Calculated properties

hafnium tungstate (HfW2O8) (C2/c); HSEsol; magnetic moment per atom 0.00 μB/atom
NaSbTe2 (R-3m); DFT (r2SCAN); volumetric mass density 5.24 g cm⁻³; decomposition energy ΔEd (compound minus competing phases) -27 meV atom⁻¹; atomization energy per atom 2.58 eV atom⁻¹; vs experiment: NaSbTe2 (cubic, Fm-3m): density = 5.24 g/cm³ (X-ray density, metastable, quenched)
In17TcSe27 (P1); r²SCAN+rVV10; formation enthalpy -0.64 eV atom⁻¹
Sr6Co4O13 (Cmmm); DFT (r2SCAN); modulus of rigidity 64 GPa; Young modulus 163 GPa
YMoN3 (C2/c); G0W0 from r²SCAN; calculated G₀W₀ quasiparticle band gap 3.12 eV
monoclinic copper(II) fluoride; DFT (r2SCAN); mean atomic volume 11.5 Å³ per atom; vs experiment: volume = 11.45 Å³/atom (diffraction)
Fe5Ga2Si (P4/mmm); DFT (r2SCAN); formation enthalpy -0.03 eV atom⁻¹
CsPt2Te3 (0001) (R-3m); RPBE (remark: relaxed again to a c axis 11% longer than its try's); RPBE ΔE_ads(*O) 1.748 eV; ΔE_OOH* (RPBE) 4.34 eV; RPBE ΔΔE_ads (O − OOH) -2.60 eV
W2C (Pbcn), (111) surface; DFT (r2SCAN); work function φ 4.17 eV; vs experiment: W2C (phase not stated): work function = 4.58 eV (Richardson constant 190 A/cm2K2)
PtSbI (Pmmn); r²SCAN+rVV10; magnetic moment per atom 0.00 μB/atom
Gd2HgO4 (C2/m), (001) surface; DFT (r2SCAN); specific surface energy 0.61 J/m^2
Y4BS3 (R-3m); r²SCAN+rVV10; volumetric mass density 4.64 g cm⁻³; decomposition energy ΔEd (compound minus competing phases) 117 meV atom⁻¹; atomization energy per atom 5.92 eV atom⁻¹; density of states at the Fermi level 0.39 per eV per atom
Sc2AlSi2 (201) (P4/mbm); DFT (r2SCAN); specific surface energy 1.37 J/m^2
CdIn4As4Se (R3m); hybrid DFT (HSE06); calculated direct gap Eg^dir 0.43 eV; calculated electronic band gap Eg with SOC included 0.30 eV
CaPd3P (P4/nmm); DFT (r2SCAN); volumetric mass density 7.36 g cm⁻³; decomposition energy ΔEd (compound minus competing phases) -15 meV atom⁻¹; atomization energy per atom 4.41 eV atom⁻¹; density of states at the Fermi level 0.44 per eV per atom
MnZr24W7N48 (Cm); DFT (r2SCAN); volumetric mass density 7.02 g cm⁻³; decomposition energy ΔEd (compound minus competing phases) 23 meV atom⁻¹; atomization energy per atom 6.70 eV atom⁻¹